DFT results

With PET-OMAD-S+D3(BJ) (machine-learned potential), we obtain for Ta3SbO10 [Pm] a lowest optical-branch frequency at the BZ center (negative for an imaginary mode) of 37.91 cm-1.
Calculations on LaYNb2O8 [C2] with PBE yield a Hill-averaged shear modulus G_H of 33.08 GPa and a polycrystalline Young's modulus (Hill) of 89.44 GPa.
With PBEsol, we obtain for ScCu2GaO4 [P-3m1] (+1.6% uniaxial strain along [0001], other dimensions held) a lowest optical-branch frequency at the BZ center (negative for an imaginary mode) of 52.03 cm-1, a mean high-frequency relative permittivity of 6.086 and an orientationally averaged refractive index in the long-wavelength limit of 2.467.
Calculations on Au2S [Pn-3m] (at 1.5 GPa) with AM05 (remark: without LO-TO splitting) yield a top zone-centre optical mode of 415 cm-1.
Calculations on wurtzite AlAs [P63mc] (-1.2% uniaxial strain along [11-20]) with PBEsol yield a cell parameter a of 4.009 angstrom, a lattice parameter c of 6.601 angstrom, a density of 3.715 g/cc, a mean nearest-neighbour distance of 2.449 angstrom, a minimum first-shell coordination distance d_min of As of 2.449 angstrom and a first-shell As bond distance (max.) of 2.466 angstrom. In experiments on unstrained AlAs (cubic, F-43m), the density is 3.76 g/cm³ (300 K).
Calculations on MnCo7 [P4/mmm] (+4.5% uniaxial strain along [100]) with MEAM (force field) yield an E_strain of 10.95 meV atom⁻¹ and a uniaxial stress (tension positive) of 7.115 GPa.
With PBEsol, we obtain for gamma′-Fe3PdN (on the lattice of Fe3NiN) a net spin moment of 1.50 μB per atom.
With PET-OMat-S (machine-learned potential), we obtain for MoP [P-6m2] a V/N of 14.5 Å^3/atom. As measured, it has a volume of 14.35 Å³/atom (diffraction).
With MACE-MPA-0 (machine-learned potential), we obtain for FeCoPdNi [Pmmm] an E_form of -0.01 eV/atom.
With PBE, we obtain for NbAlB4 [Pmmm] (-1.2% biaxial strain in the (100) plane) a first-shell B bond distance (max.) of 1.788 angstrom and a strain component in the direction normal to (100) of 0.455 %.
Calculations on MgZn2O3 [Imm2] (-1.6% biaxial strain in the (001) plane) with PET-OMAD-S (machine-learned potential) yield an E_strain of 2.070 meV atom⁻¹ and a ⟨σ_∥⟩ (tension positive) of -1.768 GPa.
With PBEsol, we obtain for MnBi [P63/mmc] a net spin moment of 1.70 μB per atom. Experiment gives it a saturation moment per atom of 1.92 μB (NiAs type, low-temperature phase).